Computed values

Compound, Space group, Case, Theory, Result, lab value
AgGaRe2, No. 123, -, PBEsol, volume 15 Å3/atom, -
Ga3Mn2NaO8, No. 53, -, PBE+U, a-axis lattice constant 5.873 Å; lattice constant b 6.115 Å; lattice constant c 8.752 Å, -
Te (tellurium), No. 221, at a pressure of 1 GPa, LDA, volume 30 Å3/atom, Te (P3121) at ambient pressure: volume 34.00 Å³/atom (diffraction)
MoO6Re, No. 99, same cell size and shape as WMoO6, PBEsol, "⟨d_NN⟩ 1.820 Å; ⟨d_NN⟩ (Re site, 5-fold coordination) 1.854 Å", -